monoclinic La4PdO7 (C2/m, No. 12)
functional: DFT (r2SCAN)
volume per atom: 15 Å3/atom
experiment: volume 15.51 Å³/atom (diffraction)

orthorhombic Y3CoNi2 (Pnma, No. 62)
functional: DFT (r2SCAN)
volume per atom: 21 Å3/atom

tetragonal Sc5Fe2Cu (I4/mcm, No. 140)
functional: DFT (r2SCAN)
volume per atom: 19 Å3/atom

monoclinic CaCr3(P2O7)2 (P2_1/c, No. 14)
functional: r2SCAN+U
volume per atom: 12 Å3/atom

Ta3NbFe2 (P4/mmm)
functional: DFT (r2SCAN)
volume per atom: 16 Å3/atom

monoclinic AgAuI2Cl2 (C2/c, No. 15)
functional: r2SCAN+rVV10
volume per atom: 30 Å3/atom

tetragonal BaAuZn2P (I4mm, No. 107)
functional: DFT (r2SCAN)
volume per atom: 21 Å3/atom

orthorhombic Sc3MgO (Cmmm, No. 65)
functional: DFT (r2SCAN)
volume per atom: 18 Å3/atom

tetragonal niobium oxide trifluoride (P-42_1m, No. 113)
functional: r2SCAN+rVV10
volume per atom: 13 Å3/atom

tetragonal SrAgGaSn2 (I-4m2, No. 119)
functional: DFT (r2SCAN)
volume per atom: 26 Å3/atom

orthorhombic LiBaUTe3 (Cmcm, No. 63)
functional: r2SCAN+rVV10
volume per atom: 33 Å3/atom

hexagonal La3MnBi5 (P6_3/mcm, No. 193)
functional: r2SCAN+rVV10
volume per atom: 30 Å3/atom
experiment: volume 29.46 Å³/atom (193 K, diffraction)